Calculated properties

Au1 Pb1 (P2_1/m, no. 11) | DFT-r2SCAN | lowest q = 0 optical phonon frequency ν_opt (minus sign if imaginary) 23.59 cm^-1
AgTlSe2 (R-3m) | MACE-MPA-0 (machine-learned potential) | lowest q = 0 optical phonon frequency ν_opt (minus sign if imaginary) 30.11 cm^-1
ordered Sn0.375Ge0.625 (Cm, no. 8), +2% biaxial strain in the (001) plane | MACE-MPA-0 (machine-learned potential) | lowest q = 0 optical phonon frequency ν_opt (minus sign if imaginary) 46.57 cm^-1
Ti2N2O (C2/m), on the lattice of Hf2N2O | SevenNet-l3i5 (machine-learned potential) | lowest q = 0 optical phonon frequency ν_opt (minus sign if imaginary) -156.7 cm^-1
Ga1 Sb1 Se1 Te2 (C2/m, no. 12) | r2SCAN+D3(BJ) | lowest q = 0 optical phonon frequency ν_opt (minus sign if imaginary) 20.43 cm^-1
Al1 Mo1 Ni1 W1 (F-43m, no. 216) | PET-OMat-S (machine-learned potential) | lowest q = 0 optical phonon frequency ν_opt (minus sign if imaginary) 145.7 cm^-1
theta-alumina | DFT-PBEsol | lowest q = 0 optical phonon frequency ν_opt (minus sign if imaginary) 186.0 cm^-1 | mean κ_lat (T = 300 K) 34.59 W/mK | isotopically pure lattice thermal conductivity κ_pure at 300 K, averaged over x, y and z 34.65 W/mK [lab value: Al2O3 (hexagonal, R-3c): thermal conductivity 30 W/(m K)]
Ge3 S4 Te2 (P3m1, no. 156) | rVV10 | lowest q = 0 optical phonon frequency ν_opt (minus sign if imaginary) 15.19 cm^-1
In5 Sb3 Se3 (Pmm2, no. 25) | DFT-r2SCAN | lowest q = 0 optical phonon frequency ν_opt (minus sign if imaginary) 26.91 cm^-1
Mo2 N5 Nb2 Ti1 (P3m1, no. 156) | PET-OMAD-S (machine-learned potential) | lowest q = 0 optical phonon frequency ν_opt (minus sign if imaginary) 97.22 cm^-1
Ge3 N2 (R-3m, no. 166) | DFT-PBEsol | lowest q = 0 optical phonon frequency ν_opt (minus sign if imaginary) -152.6 cm^-1
HfSe2 (hafnium diselenide) (Pbca, no. 61) | DFT-PBEsol | lowest q = 0 optical phonon frequency ν_opt (minus sign if imaginary) 44.83 cm^-1
BeO (beryllium oxide) (F-43m, no. 216), -1.5% biaxial strain in the (001) plane | DFT-PBEsol | lowest q = 0 optical phonon frequency ν_opt (minus sign if imaginary) 735.7 cm^-1 | mean high-frequency relative permittivity 3.131 | mean κ_lat (T = 300 K) 459.8 W/mK | phonon thermal conductivity κph in the plane normal to c at 300 K 463.0 W/mK | κph ∥ c at 300 K 453.4 W/mK | isotopically pure lattice thermal conductivity κ_pure at 300 K, averaged over x, y and z 471.5 W/mK [lab value: unstrained BeO (P63mc): thermal conductivity 209 W/(m K) (311 K); unstrained BeO (bromellite, P63mc): thermal conductivity 370 W/(m K) (in the basal plane); unstrained BeO (wurtzite, P63mc): electronic permittivity 2.95, thermal conductivity 250 W/(m K) (ceramic)]
Ag2 Cu1 Mo2 (I4mm, no. 107) | DFT-PBEsol | lowest q = 0 optical phonon frequency ν_opt (minus sign if imaginary) 82.01 cm^-1
Be1 Cd3 S4 (I-42m, no. 121) | DFT-PBEsol | lowest q = 0 optical phonon frequency ν_opt (minus sign if imaginary) 61.17 cm^-1 | mean high-frequency relative permittivity 6.160 | polarization-averaged long-wavelength refractive index 2.482 | extraordinary minus ordinary refractive index -0.024
3R-tungsten disulfide, +1.5% biaxial strain in the (0001) plane | r2SCAN+D3(BJ) | lowest q = 0 optical phonon frequency ν_opt (minus sign if imaginary) 295.2 cm^-1 | mean κ_lat (T = 300 K) 116.1 W/mK | phonon thermal conductivity κph in the plane normal to c at 300 K 172.2 W/mK | κph ∥ c at 300 K 3.825 W/mK | isotopically pure lattice thermal conductivity κ_pure at 300 K, averaged over x, y and z 157.4 W/mK [lab value: unstrained WS2 (P63/mmc): thermal conductivity 53 W/(m K) (bilayer), thermal conductivity 124 W/(m K) (in the basal plane, 295 K), thermal conductivity 1.7 W/(m K) (along c, 295 K)]